Benchmark for Rh(NH3)3Cl3 (P21/m)

Volume
- calculated, r2SCAN+rVV10: 10.62 Å³/atom
- lab: 11.19 Å³/atom (300 K, diffraction)